DFT results

DFT-PBEsol gives Ti2Te3 [P-31c] (+1.6% uniaxial strain along [0001]) a density of states within about 0.4 eV of the Fermi energy of 0.731 states/eV per atom, an energy relative to the unstrained structure of 1.073 meV/atom and a uniaxial stress (tension positive) of 1.114 GPa.
DFT-PBEsol predicts that NbAsP [#8] has a density of states within about 0.4 eV of the Fermi energy of 0.154 states/eV per atom.
DFT-r2SCAN predicts that rhombohedral Bi [R-3m] (remark: doubtful) has a density of states within about 0.4 eV of the Fermi energy of 0.132 states/eV per atom.
DFT (LDA) predicts that ReTaS2Se2 [#156] has a density of states within about 0.4 eV of the Fermi energy of 0.652 states/eV per atom and a max. atomic spin moment ms of 0.001 μB.
DFT-PBEsol predicts that Ni7CoSiGe7 [#8] (+0.75% biaxial strain in the (100) plane) (remark: doubtful: the average over energy may be far from the value at the Fermi level itself, and can even change the other way) has a density of states within about 0.4 eV of the Fermi energy of 0.326 states/eV per atom.
DFT-PBEsol predicts that Ti3TaNb2C6 [P-6] (on the lattice of V3TaNb2C6) has a density of states within about 0.4 eV of the Fermi energy of 0.671 states/eV per atom.
Measurements on unstrained Fe2PO5 (Pnma) find an ordered moment of 4.22 μB (for Fe, the larger of two iron sites, at 12.1 K). DFT-PBEsol gives β-Fe2PO5 (+0.8% uniaxial strain along [001]) a density of states within about 0.4 eV of the Fermi energy of 0.515 states/eV per atom, a max. atomic spin moment ms of 3.545 μB, an energy relative to the unstrained structure of 0.250 meV/atom and a uniaxial stress (tension positive) of 1.090 GPa.
DFT-r2SCAN predicts that TaNbW2 [P2/m] has a density of states within about 0.4 eV of the Fermi energy of 0.685 states/eV per atom.
DFT-PBEsol predicts that L10 VPt (on the lattice of PtMn) has a density of states within about 0.4 eV of the Fermi energy of 0.981 states/eV per atom.
DFT-PBE gives V2Ti3Si3 [#193] a density of states within about 0.4 eV of the Fermi energy of 0.701 states/eV per atom.
DFT-PBE predicts that Ta3CN2 [#38] (+1.5% uniaxial strain along [010]) has a density of states within about 0.4 eV of the Fermi energy of 0.228 states/eV per atom, an energy relative to the unstrained structure of 3.261 meV/atom and a uniaxial stress (tension positive) of 5.981 GPa.
r2SCAN+D3(BJ) predicts that Sn3TaSe8 [#10] (+1% biaxial strain in the (010) plane, other dimensions held) has a density of states within about 0.4 eV of the Fermi energy of 0.175 states/eV per atom, an energy relative to the unstrained structure of 1.228 meV/atom and a mean in-plane stress σ∥ (positive = tensile) of 0.798 GPa.
LAK predicts that Mo2WN3 [#164] has a density of states within about 0.4 eV of the Fermi energy of 0.442 states/eV per atom.
PBE+D3(BJ) gives Sn5CdO6 [Pmm2] (-1% biaxial strain in the (001) plane) a density of states within about 0.4 eV of the Fermi energy of 0.130 states/eV per atom, an energy relative to the unstrained structure of 1.872 meV/atom and a mean in-plane stress σ∥ (positive = tensile) of -1.630 GPa.
DFT-PBE predicts that SnRu2Sr3O9 [#123] has a density of states within about 0.4 eV of the Fermi energy of 0.314 states/eV per atom and a spin polarization around the Fermi energy of -19.23 %.
DFT-PBEsol predicts that VSiC2 [#156] has a density of states within about 0.4 eV of the Fermi energy of 0.501 states/eV per atom.